* MgTiV2O8 [P-1]: r²SCAN+U volume 11.7 Å³ per atom
* β-copper aluminum dioxide: Boltzmann equation in the hybrid HSE06 mean width of the phonons, as a share of their frequency, at 300 K by the Boltzmann equation in HSE06 21.73 %
* chalcopyrite MgSiAs2 [I-42d]: G0W0 with spin-orbit coupling theoretical band gap 2.08 eV [lab value: optical gap = 1.83 eV (at an unstated temperature)]
* Ba2SrAu2Al2O5 [P1]: Boltzmann equation in r²SCAN mean width of the phonons, as a share of their frequency, in r2SCAN at 300 K 8.2 %